We ran r²SCAN on a neutral Rh-on-W antisite (site 1 of 2) in WRhCo2 (Amm2) (32-atom cell) and found that its density of states within about 0.4 eV of the Fermi level is 0.670 states/eV per atom, its spin polarisation near the Fermi level is -5.92 %, its net spin moment of the cell is 18.05 μB and its largest spin moment on one atom is 1.488 μB.
We ran BEEF-vdW on neutral N at an interstitial site (Nᵢ) in Ti₅O (C2/c, no. 15) (cell size N_atoms = 36) and found that its density of states within about 0.4 eV of the Fermi level is 0.859 states/eV per atom.
We ran r²SCAN on substitutional As on the Ge site (As_Ge) in ordered Hf₀.₅Ti₄.₅Ge₃ (P312, no. 149) (1 in every 12 substituted) and found that its density of states within about 0.4 eV of the Fermi level is 0.694 states/eV per atom.
We ran vdW-DF-cx+SOC on B2 FeAl and found that its density of states within about 0.4 eV of the Fermi level is 1.178 states/eV per atom, its largest spin moment on one atom is 0.722 μB and its largest orbital moment on one atom, in size is 0.041 μB. As measured, FeAl (Pm-3m) has an ordered moment of 0 μB (for Fe).